compound; space group; theory; remark; heat of formation [eV/atom]; measured
WMoGe2Si2; Cm; DFT-PBEsol; -; -0.31; -
MgHg3Zn2S6; P3m1; PET-MAD-S 1.6 (machine-learned potential); -; -0.70; -
marcasite-type FeSe2; Pnnm; DFT-PBEsol; -; -0.47; formation enthalpy = -108.7 kJ/mol (powder, 298.15 K, assessed thermochemical data)
PbSrHf2O6; P4/mmm; DFT-PBEsol; -; -2.95; -
Cd3ZnTe4; Cm; revPBE+D3(BJ); doubtful: it includes the strain energy of another functional's geometry; -0.26; -
Sr3Rh2S7; I4/mmm; DFT-PBE; doubtful: it includes the strain energy of another functional's geometry; -1.01; -
ordered SnS1.5Se0.5; P3m1; PBE+D3(BJ); -; -0.48; -
Li2VAlO4; P2/m; DFT-PBEsol; doubtful: it includes the strain energy of another functional's geometry; -2.61; -
PtPd2IrSi4; Pm; DFT-r2SCAN; -; -0.64; -
AlB2As2P; P3m1; MACE-MPA-0 (machine-learned potential); -; -0.05; -
Ba2ZrSnSe6; P4/mmm; DFT-PBEsol; -; -1.22; -
GaInBN3; Cmcm; SevenNet-0 (machine-learned potential); doubtful: it includes the strain energy of another functional's geometry; -0.06; -